{"compound": "Sr2ZrSnO6", "space_group": "Fm-3m, No. 225", "system": "using the Sr2TiSnO6 cell parameters", "method": "PBEsol", "theoretical direct band gap [eV]": 4.973}
{"compound": "Zr2Br5Cl3", "space_group": "P1, No. 1", "system": "under biaxial strain of -2.4% in the (010) plane", "method": "GLLB-SC", "remark": "doubtful", "direction-averaged hole mass mh (harmonic mean) [mₑ]": 1.585}
{"compound": "Sc2GaAlO6", "space_group": "P-6m2, No. 187", "method": "mBJ", "CBM effective mass [mₑ]": 0.69}
{"compound": "AuGaSeTe", "space_group": "I212121, No. 24", "method": "r2SCAN", "formation enthalpy [eV/atom]": -0.3}
{"compound": "WMoN2", "space_group": "P63/mmc, No. 194", "method": "PET-MAD-S 1.6 (machine-learned potential)", "C44 [GPa]": 163.3}
{"compound": "Li2CoRhO4", "space_group": "C2/m", "method": "PBE", "remark": "doubtful", "direction-averaged hole mass mh (harmonic mean) [mₑ]": 6.589}
{"compound": "BaSrRuTiO6", "space_group": "P42/mmc, No. 131", "method": "PBEsol", "remark": "doubtful: it includes the strain energy of another functional's geometry", "formation enthalpy [eV/atom]": -2.8}
{"compound": "Cu", "space_group": "Fm-3m", "method": "PBEsol", "remark": "doubtful", "density [g/cc]": 9.295, "observed": "density = 8.93 g/cm³ (wire)"}
{"compound": "ScBN2", "space_group": "P3m1, No. 156", "system": "using the AlBN2 cell parameters", "method": "rev-vdW-DF2", "theoretical direct band gap [eV]": 2.066}
{"compound": "CuAu-ordered GaAlN2", "space_group": "P-4m2, No. 115", "system": "+3% strain applied along the [001] axis", "method": "HSE06@PBE", "theoretical bandgap [eV]": 3.8}
{"compound": "Ta2NbC3", "space_group": "P-3m1, No. 164", "system": "at 6 gigapascals", "method": "PBE", "change in cell volume [%]": -1.812}
{"compound": "Ta2O5", "space_group": "Pmm2", "system": "-2% biaxial strain in the (001) plane", "method": "PET-MAD-S 1.6 (machine-learned potential)", "volume [Å3/atom]": 12, "observed": "unstrained Ta2O5 (Pmmm): volume = 12.73 Å³/atom (diffraction)"}
{"compound": "MnNBr", "space_group": "P-6m2", "method": "PBE", "remark": "not the ground state", "largest atomic spin magnetic moment [Bohr magnetons]": 4.794}
{"compound": "2H-PbI2", "system": "under biaxial strain of -1.5% in the (0001) plane", "method": "rev-vdW-DF2", "min. optical phonon freq. at Γ (imag. as negative) [cm-1]": 62.88}
{"compound": "PbSnPBi", "space_group": "R3m", "system": "on the lattice of PbSnPSb", "method": "PBE", "⟨dNN⟩ [Å]": 2.789, "mean Bi-site bond distance (CN = 4) [Å]": 3.023}
{"compound": "NiRu2Zn", "space_group": "P4/mmm, No. 123", "method": "PBE", "DOS within ~0.2 eV of EF [states/eV per atom]": 1.286, "average Fermi velocity [10⁵ m/s]": 3.113}